Computed values

titanium tin oxide (TiSnO₄) (P4̄2₁m), gap: HSE06, wavelength: 193, period: 100, width: 30, height: 150 by r²SCAN with the gap of HSE06, with independent particles → Re(ñ) of the film at 193 nm 1.90, film k at 193 nm 1.02
dimolybdenum nitride (P6₃/mmc) by r²SCAN → cell volume per atom 12.0 A^3/atom; vs observed: Mo2N (I41/amd): volume 11.76 Å³/atom (diffraction)
FeAl(BO3)2 (R32) by r²SCAN+U → ΔEf -2.61 eV per atom
BaAs₂O₆ (C2/c), temperature: 300 by Boltzmann equation in PET-MAD, on a structure that the potential relaxed and DFT didn't → wave-like tunneling fraction of κL at 300 K from the Boltzmann transport equation with a machine learning potential 15.00 %, MLIP-BTE ratio of four-phonon to total scattering for heat-conducting modes at T = 300 K 5.0 %, Λ50 at 300 K (phonon BTE, MLIP) 6.9 nm, lattice contribution to the a-axis thermal conductivity at 300 K (MLFF + BTE) 1.71 W/m-K, lattice thermal conductivity along the b axis at 300 K from the Boltzmann transport equation with a machine-learning potential 2.52 W/m-K, MLIP-based BTE lattice thermal conductivity along c at 300 K 1.44 W/m-K